When Cr3C (Pnma) is calculated with r²SCAN, the volume is 9.7 Å³ per atom.

When MoY2O6 (C2/c) is calculated with HSE06, the volume is 12.7 Å³ per atom. As measured, MoY2O6 (C2/c) has a volume of 12.70 Å³/atom (diffraction).

When lakargiite (ZrCaO3) is calculated with HSE06 with spin-orbit coupling where it matters, at 300 K, the density-of-states mass of the electrons in HSE06 is 0.87 mₑ.

We ran r2SCAN+U on Ag2BaO4 (I41/a) and found that its elongation of the equilibrium shape is 1.11, its flatness of the equilibrium shape is 1, its share of the equilibrium shape on its main form of face is 59 %, its mean surface energy of the equilibrium shape is 1.00 J/m², its formation energy of a 5 nm particle is -1.037 eV per atom and its sphericity of the equilibrium shape is 0.93.

We ran r2SCAN+rVV10 on the (103) surface of InSc3S (Pnma) and found that its work function is 3.37 eV.

We ran r²SCAN on Ti63Ca (Fmm2) and found that its density is 4.53 g/cm³, its energy above competing phases is 55 meV/atom, its cohesive energy is 4.59 eV/atom and its states at Fermi level is 0.86 per eV per atom.

When Y3P2Se (P-3m1) is calculated with r2SCAN+rVV10, the net magnetic moment is 0.00 μB per atom.

We ran r²SCAN on Ga2BiS4 (P4/nnc) and found that its volume is 25.0 Å³ per atom.

We ran r²SCAN on Nb3NiSe6 (P6322) and found that its calculated band gap is 0.00 eV.

We ran r2SCAN+U on TlNi8B15O32 (P1) and found that its largest atomic moment is 1.73 μB, its magnetisation is 0.00 T and its lead of parallel spins over the best other order is -5.8 meV per magnetic atom.

When ScPtAl (Pnma) is calculated with r²SCAN, the density is 8.47 g/cm³, the energy above competing phases is -94 meV/atom, the cohesive energy is 5.66 eV/atom and the states at Fermi level is 0.43 per eV per atom.

When ZrGeTe (P4/nmm) is calculated with r2SCAN+rVV10, the calculated band gap of a free layer is 0.00 eV.

When InZnKSe3 (Cmcm) (elements: metals) is calculated with r²SCAN, the energy of the cheapest swap of two unlike atoms is 0.57 eV.

When InBe15Si16As32 (I-4) is calculated with r²SCAN, the density is 4.18 g/cm³, the energy above competing phases is 24 meV/atom, the cohesive energy is 3.80 eV/atom and the states at Fermi level is 0.11 per eV per atom.

We ran r²SCAN on CuNiSb2 (Pmma) and found that its formation energy is -0.10 eV per atom.

When Br in an interstitial position in beta-TiAl2O5 (Cmcm) is calculated with the study of a defect in HSE06 (with r2SCAN's lattice and size correction), the defect's donor level by HSE06, below the conduction-band bottom is 2.27 eV, the defect's acceptor level by HSE06, above the valence-band top is 2.57 eV and the defect's deepest level by HSE06, from the nearer band edge is 2.27 eV.

When Fe2(C2O4)(HPO4)2·2H2O (P-1) is calculated with r2SCAN+U+rVV10, the largest atomic moment is 3.98 μB, the magnetisation is 0.00 T and the lead of parallel spins over the best other order is -14 meV per magnetic atom.

When the (111) surface of Nb5Si3 (I4/mcm) is calculated with r²SCAN, the surface energy is 2.39 J/m².

We ran r²SCAN on Ga6Cu6Ca (Immm) and found that its bulk modulus is 110 GPa.

We ran r²SCAN on SnMg5Y6 (Cmmm) and found that its energy of the cheapest swap of two unlike atoms is -0.08 eV.

We ran r2SCAN+rVV10 on the (10-10) surface of Rb4BaI6 (R-3c) and found that its surface energy is 0.21 J/m².

When AgCdVO4 (Pnma) is calculated with HSE06, the calculated band gap is 3.53 eV.

When VCoOs (P63/mmc) is calculated with r²SCAN, the largest atomic moment is 0.67 μB, the magnetisation is 0.00 T, the size of the spin polarisation at Fermi level is 0.00 % and the lead of parallel spins over the best other order is -6 meV per magnetic atom.

When Cu20O40As7P (P1) is calculated with r2SCAN+U, the density is 5.24 g/cm³ and the energy above competing phases is 11 meV/atom.